DFT results

IrNi (10-10) surface [#166], 5.3 Å thick film
functional: HSE06
net magnetic moment: 0.7 μB/atom

CrBO4 [#82]
functional: PBEsol+U
net magnetic moment: 0.2 μB/atom

Fe3Pt2Ni (100) surface [#12], 19.2 Å thick film
functional: PBEsol
net magnetic moment: 1.6 μB/atom

TiV2Mn (100) surface [#71], 4.4 Å thick film
functional: PBEsol+SOC
remark: doubtful
net magnetic moment: 0.5 μB/atom

Ti6Ga2C (111) surface [#225], 4.7 Å thick film
functional: r2SCAN
net magnetic moment: 0.9 μB/atom

FeCr2Se4 [C2/m], (010) surface, 9.0 Å film
functional: HSE06
net magnetic moment: 1.4 μB/atom

BiMnO3 [#62]
functional: r2SCAN+rVV10
net magnetic moment: 0.8 μB/atom
measured: BiMnO3 (monoclinic distorted perovskite, C2/c): saturation moment per atom 0.72 μB (ceramic, 5 K, magnetometry)

HfVO4, (001) slab, ~10 Å slab cut parallel to {110} of the tetragonal parent structure, with Se occupying the outermost O sites
functional: PBEsol
remark: doubtful: the k-mesh, or the interpolation on it, may be too coarse
net magnetic moment: 0.2 μB/atom